Formula	Symmetry	System	Functional	Remark	Result	measured
HgRbCsTe	P4/nmm, tetragonal	-	HSE	-	mass density 5.168 g/cc; average nearest-neighbor distance 3.788 Å	-
HfZrV2Se2Te6	Pm	-	rev-vdW-DF2	-	mass density 6.865 g/cc; average nearest-neighbor distance 2.667 Å; lattice parameter a 6.503 Å; b-axis length 3.728 Å; c lattice constant 12.92 Å; cell angle beta (conventional cell) 90.41 °	-
Ta3RhCo4Ir4	P2/m	-	r²SCAN	-	mass density 16.92 g/cc; average nearest-neighbor distance 2.607 Å; lattice parameter a 5.338 Å; b-axis length 3.785 Å; c lattice constant 8.443 Å; cell angle beta (conventional cell) 108.3 °	-
Zn3V2O8 (trizinc divanadate)	C2/m, monoclinic	-	HSE	-	mass density 4.325 g/cc; average nearest-neighbor distance 1.757 Å; lattice parameter a 10.63 Å; b-axis length 5.737 Å; c lattice constant 5.400 Å; cell angle beta (conventional cell) 96.36 °	Zn3V2O8 (Cmce): density 5000 kg/m³, or 5 g/cm³
RuRh2Sr2	Immm, orthorhombic	-	GGA-PBEsol	-	mass density 7.349 g/cc; average nearest-neighbor distance 2.779 Å; lattice parameter a 4.206 Å; b-axis length 5.403 Å; c lattice constant 9.587 Å; average distance from the Ru site to its 4 nearest neighbors 2.538 Å	-
AlMo2N	P6_3/mmc, hexagonal	-	GGA-PBEsol	-	mass density 7.710 g/cc; average nearest-neighbor distance 2.294 Å; lattice parameter a 2.832 Å; c lattice constant 14.44 Å; average distance from the Al site to its 12 nearest neighbors 2.802 Å	-
In2PdPtLa	P4/nmm, tetragonal	-	GGA-PBEsol	-	mass density 10.10 g/cc; average nearest-neighbor distance 2.795 Å; lattice parameter a 4.261 Å; c lattice constant 12.13 Å; d_avg (In site to first-shell neighbours) 2.720 Å	-
Cu6LuSe8	Fm-3m, cubic	-	r²SCAN	-	mass density 5.039 g/cc; average nearest-neighbor distance 2.451 Å; lattice parameter a 11.61 Å; average distance from the Se site to its 3 nearest neighbors 2.422 Å	-
La2CaO4	Fd-3m, cubic	-	HSE	-	mass density 4.881 g/cc; average nearest-neighbor distance 2.389 Å; lattice parameter a 10.13 Å; average distance from the La site to its 6 nearest neighbors 2.434 Å	-
CS2 (carbon bisulfide)	Pa-3, cubic	+0.8% biaxial strain in the (001) plane	HSE06+D3	-	mass density 1.362 g/cc; average nearest-neighbor distance 1.542 Å; shortest S–neighbor distance in the first coordination shell 1.542 Å; longest S–neighbour distance in the first coordination sphere 1.542 Å; perpendicular strain ε⊥ along the (001) normal -0.715 %	unstrained CS2 (Cmce): density 1.554 g/cm³
InSeBr (indium selenobromide)	P3m1, trigonal	-	r²SCAN+D3(BJ)	-	mass density 5.347 g/cc; average nearest-neighbor distance 2.727 Å; lattice parameter a 3.947 Å; c lattice constant 6.300 Å; shortest In nearest-neighbor distance 2.634 Å	InSeBr (CdCl2 type, R-3m): density 5.11 g/cm³ (experimental density, not X-ray)
PbHf2KS6	C2/c, monoclinic	-	r²SCAN	-	mass density 5.193 g/cc; average nearest-neighbor distance 2.580 Å; lattice parameter a 14.48 Å; b-axis length 11.12 Å; c lattice constant 6.773 Å; cell angle beta (conventional cell) 111.1 °	-
Sn6PdCa	P4/mmm, tetragonal	-	r²SCAN	-	mass density 6.391 g/cc; average nearest-neighbor distance 2.976 Å; lattice parameter a 4.611 Å; c lattice constant 10.50 Å; d_avg (Sn site to first-shell neighbours) 3.125 Å	-
D019 MoCo3	-	-	GGA-PBEsol	-	mass density 10.24 g/cc; average nearest-neighbor distance 2.460 Å; lattice parameter a 5.036 Å; c lattice constant 4.028 Å; average distance from the Mo site to its 12 nearest neighbors 2.514 Å	a = 5.13 Å (Ni3Sn type)
BiNa2K	Pmmn, orthorhombic	-	GGA-PBEsol	-	mass density 3.545 g/cc; average nearest-neighbor distance 3.333 Å; lattice parameter a 5.477 Å; b-axis length 7.151 Å; c lattice constant 7.034 Å; average distance from the K site to its 16 nearest neighbors 4.047 Å	-
BiFe2Sr2SbN	Cm, monoclinic	-	GGA-PBEsol	-	mass density 6.946 g/cc; average nearest-neighbor distance 2.278 Å; lattice parameter a 11.76 Å; b-axis length 4.179 Å; c lattice constant 7.482 Å; cell angle beta (conventional cell) 124.8 °	-
TiMnIrCu	P42/mmc	-	r²SCAN	doubtful	mass density 10.83 g/cc; average nearest-neighbor distance 2.661 Å; lattice parameter a 3.892 Å; c lattice constant 7.260 Å; average distance from the Cu site to its 8 nearest neighbors 2.661 Å	-
Zn5Mg2S5Se2	R3m, rhombohedral	-	r²SCAN	-	mass density 3.862 g/cc; average nearest-neighbor distance 2.365 Å; lattice parameter a 3.918 Å; c lattice constant 67.30 Å; average distance from the Mg site to its 4 nearest neighbors 2.437 Å	-
Co4NbLa	F-43m, cubic	-	r²SCAN	-	mass density 9.305 g/cc; average nearest-neighbor distance 2.583 Å; lattice parameter a 6.937 Å; average distance from the La site to its 16 nearest neighbors 2.909 Å	-
ordered ZnSe0.8Te0.2	Immm, orthorhombic	-	r²SCAN	-	mass density 6.472 g/cc; average nearest-neighbor distance 2.615 Å; lattice parameter a 3.763 Å; b-axis length 5.452 Å; c lattice constant 19.27 Å; average distance from the Zn site to its 6 nearest neighbors 2.707 Å	-
MoMnBa2O6	Fm-3m, cubic	-	GGA-PBEsol	-	mass density 6.755 g/cc; average nearest-neighbor distance 2.137 Å; lattice parameter a 8.004 Å; average distance from the Ba site to its 12 nearest neighbors 2.830 Å	a = 8.182 Å (diffraction)
HfFeMnGe2	I-4m2, tetragonal	-	GGA-PBEsol	-	mass density 9.909 g/cc; average nearest-neighbor distance 2.454 Å; lattice parameter a 3.732 Å; c lattice constant 10.46 Å; average distance from the Ge site to its 5 nearest neighbors 2.353 Å	-
CdSn4PbSe6	P2/m, monoclinic	-	r²SCAN	-	mass density 6.499 g/cc; average nearest-neighbor distance 2.951 Å; lattice parameter a 7.373 Å; b-axis length 4.249 Å; c lattice constant 10.34 Å; cell angle beta (conventional cell) 90.14 °	-
Hf5ZrS2	C2	-	r²SCAN	-	mass density 10.48 g/cc; average nearest-neighbor distance 2.442 Å; lattice parameter a 10.13 Å; b-axis length 5.839 Å; c lattice constant 6.519 Å; cell angle beta (conventional cell) 120.6 °	-
Cu2BeGeSe4	I-4, tetragonal	-	HSE	-	mass density 5.339 g/cc; average nearest-neighbor distance 2.303 Å; lattice parameter a 5.536 Å; c lattice constant 10.65 Å; average distance from the Se site to its 4 nearest neighbors 2.369 Å	-
VTiAs	P-62m, hexagonal	-	r²SCAN	-	mass density 6.384 g/cc; average nearest-neighbor distance 2.543 Å; lattice parameter a 6.725 Å; c lattice constant 3.461 Å; average distance from the V site to its 12 nearest neighbors 2.788 Å	-
Mo2Re4NbTa	P-4m2, tetragonal	-	r²SCAN	-	mass density 16.05 g/cc; average nearest-neighbor distance 2.727 Å; lattice parameter a 4.458 Å; c lattice constant 6.304 Å; average distance from the Re site to its 8 nearest neighbors 2.730 Å	-
Zn2Ba3Ge2	Immm, orthorhombic	-	GGA-PBEsol	-	mass density 5.512 g/cc; average nearest-neighbor distance 2.917 Å; lattice parameter a 4.384 Å; b-axis length 4.880 Å; c lattice constant 19.38 Å; average distance from the Zn site to its 3 nearest neighbors 2.555 Å	-
Ti3FeTe6	R-3	-	r²SCAN	-	mass density 6.777 g/cc; average nearest-neighbor distance 2.671 Å; lattice parameter a 6.598 Å; c lattice constant 18.82 Å; average distance from the Fe site to its 6 nearest neighbors 2.629 Å	-
NbNiMo4	Cmmm	-	r²SCAN	-	mass density 9.683 g/cc; average nearest-neighbor distance 2.667 Å; lattice parameter a 4.480 Å; b-axis length 9.316 Å; c lattice constant 4.400 Å; average distance from the Ni site to its 8 nearest neighbors 2.736 Å	-
Ta2Al3Ti2	R-3m	-	r²SCAN	-	mass density 7.787 g/cc; average nearest-neighbor distance 2.686 Å; lattice parameter a 4.570 Å; c lattice constant 19.05 Å; average distance from the Al site to its 8 nearest neighbors 2.772 Å	-
Hg3CdS3Se	R3m, rhombohedral	-	r²SCAN	-	mass density 8.536 g/cc; average nearest-neighbor distance 2.769 Å; lattice parameter a 3.933 Å; c lattice constant 38.75 Å; average distance from the Hg site to its 6 nearest neighbors 2.802 Å	-